Lattice constant a, by material and method

EuAl2Ge2 (P-3m1). In the lab it is 4.214 Å (X-ray diffraction) and 4.19 Å (trigonal CaAl2Si2-type, single crystal, 4 K, single-crystal neutron diffraction). Calculations give 4.208 Å with DFT (PBEsol).

GdAuSn (P63mc). In the lab it is 4.66 Å (powder X-ray diffraction) and 4.657 Å (polycrystal, 295 K, powder X-ray diffraction). Calculations give 4.663 Å with DFT (PBEsol).

delafossite CuRhO2 (R-3m). Experiment gives 3.082 Å (powder X-ray diffraction at room temperature). Calculations give 3.089 Å with r2SCAN meta-GGA, 3.122 Å with DFT (PBE) and 3.071 Å with DFT (PBEsol).

K3TaO8 (I-42m). In the lab it is 6.8 Å (powder X-ray diffraction) and 6.79 Å (K3CrO8 type). Calculations give 6.796 Å with DFT (PBEsol) and 6.817 Å with r2SCAN meta-GGA.

K2NiSe2O6 (R-3m). In the lab it is 5.487 Å. Calculations give 5.574 Å with PBE+U.

Na6S2O8FCl (Fm-3m). Measurements give 10.1 Å (sulfohalite, powder X-ray diffraction), 10.071 Å (sulphohalite) and 10.065 Å (sulphohalite). Calculations give 10.08 Å with DFT (PBEsol).

chalcopyrite LiGaTe2. Experiment gives 6.338 Å (chalcopyrite, 300 K, powder XRD). Calculations give 6.319 Å with DFT (PBEsol), 6.376 Å with r2SCAN meta-GGA and 6.349 Å with HSE06 hybrid DFT.

RbCdCO3F (P-6m2). Experiment gives 5.21 Å (hexagonal KCaCO3F-type, 300 K, powder XRD). Calculations give 5.095 Å with r2SCAN meta-GGA.

HfRhGa (P-62m). In the lab it is 7.237 Å (Fe2P type) and 7.242 Å (X-ray diffraction). Calculations give 7.319 Å with DFT (PBE) and 7.279 Å with r2SCAN meta-GGA.

phi-Mn3Al10. In the lab it is 7.543 Å. Calculations give 7.502 Å with r2SCAN meta-GGA and 7.451 Å with DFT (PBEsol).

Hg3Li (P63/mmc). In the lab it is 6.253 Å (Ni3Sn type, hexagonal), 6.24 Å (Ni3Sn type) and 6.25 Å (Ni3Sn type). Calculations give 6.589 Å with DFT (PBE), 6.243 Å with DFT (PBEsol) and 6.457 Å with r2SCAN meta-GGA.

Rb3NbO8 (I-42m). In the lab it is 7.061 Å (single crystal, single-crystal X-ray diffraction). Calculations give 7.099 Å with r2SCAN meta-GGA, 7.182 Å with DFT (PBE) and 7.117 Å with HSE06 hybrid DFT.